Computed values

We ran mBEEF on MnFeNi4Ga2 in P4/mmm and found that its magnetization M is 1.1 μ_B/atom. When HoGa2 in Fd-3m is calculated with PBEsol (remark: doubtful: the cells may be in different spin or electronic states, so their differences needn't come from the stated change), the magnetization M is 1.2 μ_B/atom. We ran LAK on LiMgPdSn-type MnFeCoGa (1/1 SL) and found that its magnetization M is 2.0 μ_B/atom. In experiments on MnFeCoGa (F-43m), the saturation moment per atom is 0.8025 μB (5 K, SQUID magnetometry). We ran PBEsol on tetragonal Fe4MnCoPt4Ni2 in P4mm (2/2 SL) and found that its magnetization M is 1.6 μ_B/atom. We ran HISS on a sheet of CrSCl (two layers, turned 180°, Cl over Cl) and found that its magnetization M is 1.0 μ_B/atom. We ran HISS on tetragonal FeIr4ZnGa2 in P4/mmm and found that its magnetization M is 0.6 μ_B/atom. We ran r²SCAN on orthorhombic Fe2Pd3Au in Cmmm and found that its magnetization M is 1.3 μ_B/atom. When hexagonal EuZnGe in P6_3/mmc is calculated with PBEsol, the magnetization M is 2.3 μ_B/atom. Experimentally, it has a saturation moment per atom of 2.333 μB (hexagonal ZrBeSi-type, single crystal, in a saturating field, 1.8 K, SQUID magnetometry). When cubic HfFe2Al in Fm-3m is calculated with PBEsol, the magnetization M is 0.2 μ_B/atom. We ran PBEsol on MnCdSe2 in P-3m1 (1 + 1 superlattice) and found that its magnetization M is 1.2 μ_B/atom. We ran v2-sregTM on tetragonal FeRuNi2Au4 in P4mm (1/1 SL) and found that its magnetization M is 0.5 μ_B/atom. We ran PBEsol on monoclinic Zn2VSe2S2 in C2 (1/1 SL) and found that its magnetization M is 0.1 μ_B/atom. We ran PBEsol+SOC on MnPd4Cu3 in P4/mmm and found that its magnetization M is 0.6 μ_B/atom. When Fe4MnCoPt2 in P-6m2 (1 + 1 superlattice) is calculated with optB88-vdW (remark: doubtful), the magnetization M is 1.3 μ_B/atom. We ran PBEsol on tetragonal CrFeNi8 in P4/m (1/1 SL) (remark: doubtful) and found that its magnetization M is 0.4 μ_B/atom. We ran WC on L12 MnNi3 in Pm-3m and found that its magnetization M is 1.1 μ_B/atom. When it is measured, the saturation moment per atom is 1.1 μB (Cu3Au type, 0 K, ordered). We ran v2-sregTM on orthorhombic TiNbFe3Pt3 in Pmmm (2/2 SL) (remark: doubtful) and found that its magnetization M is 0.6 μ_B/atom. We ran rVV10 on orthorhombic CoAgPtNiAl4 in Pmmm (1/1 SL) and found that its magnetization M is 0.1 μ_B/atom. When orthorhombic Co4Pt2Cu3Ni3 in Pmc2_1 (2/2 SL) is calculated with r²SCAN, the magnetization M is 0.8 μ_B/atom. When triclinic MgMnMo2O8 in P-1 (2/2 SL) is calculated with LDA+U (remark: not the ground state), the magnetization M is 0.4 μ_B/atom. We ran OFR2 on orthorhombic WCo5 in Cmmm and found that its magnetization M is 0.8 μ_B/atom. When tetragonal MnFeNi4GaSi in P4/mmm (1/1 SL) is calculated with PBEsol, the magnetization M is 0.9 μ_B/atom. We ran PBEsol on tetragonal Zr2Sc2Co3Ga in P4/mmm (4/4 SL) and found that its magnetization M is 0.0 μ_B/atom. When orthorhombic Fe4CoIr7 in Cmmm is calculated with PBEsol (remark: not the ground state), the magnetization M is 0.6 μ_B/atom. When monoclinic Ba2Mg4CoPt in C2/m (2/2 SL) is calculated with PBEsol, the magnetization M is 0.0 μ_B/atom. When orthorhombic MnNi5 in Amm2 is calculated with HISS, the magnetization M is 1.3 μ_B/atom. When Heusler MnCo2Si is calculated with PBEsol, the magnetization M is 1.2 μ_B/atom. As measured, MnCo2Si (Fm-3m) has a saturation moment per atom of 1.268 μB (L2_1 full Heusler, 4 K, neutron diffraction). When tetragonal ordered Fe2NiAl0.5Ga0.5 in P-4m2 (1/1 SL) is calculated with TPSS, the magnetization M is 1.2 μ_B/atom. We ran PBEsol+SOC on monoclinic Sr2FeCuO4 in C2/m (2/2 SL) (remark: not the ground state) and found that its magnetization M is 0.4 μ_B/atom. When Mg2Cd2CoCu3 in P4mm (1 + 1 superlattice) is calculated with r²SCAN, the magnetization M is 0.2 μ_B/atom. When cubic Fe3Si in Pm-3n is calculated with r²SCAN, the magnetization M is 1.9 μ_B/atom. When Fe3Si (Fm-3m) is measured, the saturation moment per atom is 1.2 μB (saturation magnetization). We ran WC on orthorhombic ScTiAu2 in Pmm2 (1/1 SL) and found that its magnetization M is 0.1 μ_B/atom.